We ran PBEsol on MgNi$_6$Ge$_6$ in #191 and found that its atomic volume is 13 Å^3/atom. We ran MACE-MPA-0 (machine-learned potential) on HfZr5Cu10 in I4/mmm and found that its atomic volume is 16 Å^3/atom. When BaZrNb$_2$O$_8$ in #164 is calculated with MACE-MPA-0 (machine-learned potential), the atomic volume is 19 Å^3/atom. We ran PET-OMat-S (machine-learned potential) on CuIrS2 in P21/m and found that its atomic volume is 19 Å^3/atom. We ran PET-MAD-S 1.6 (machine-learned potential) on A15 Nb$_3$Pb and found that its atomic volume is 19 Å^3/atom. In the lab, it shows a volume of 18.30 Å³/atom (diffraction). We ran LDA on Ag$_2$Al$_2$S$_3$Te in #5 and found that its atomic volume is 22 Å^3/atom. We ran PET-MAD-S 1.6 (machine-learned potential) on SnGe$_2$ in #12 and found that its atomic volume is 27 Å^3/atom. We ran PBEsol on CaIrGaAl in #160 and found that its atomic volume is 20 Å^3/atom. When CsKHf2Te4 in Pm is calculated with r2SCAN, the atomic volume is 33 Å^3/atom. We ran PET-OMAD-S (machine-learned potential) on LaCu$_4$Si$_2$ in #10 and found that its atomic volume is 15 Å^3/atom. When La4Zn2In in R-3m is calculated with SevenNet-0 (machine-learned potential), the atomic volume is 31 Å^3/atom. When K$_3$VO$_4$ in #121 is calculated with r2SCAN, the atomic volume is 20 Å^3/atom. Experiment gives it a volume of 17.82 Å³/atom (diffraction). When Ba$_2$SeH$_2$ in #139 is calculated with r2SCAN, the atomic volume is 24 Å^3/atom. When RuO3 in P6322 is calculated with PBEsol, the atomic volume is 10 Å^3/atom. We ran r2SCAN on La$_3$InGe in #69 and found that its atomic volume is 30 Å^3/atom. When CdHgZn3S5 in Pm is calculated with r2SCAN, the atomic volume is 22 Å^3/atom.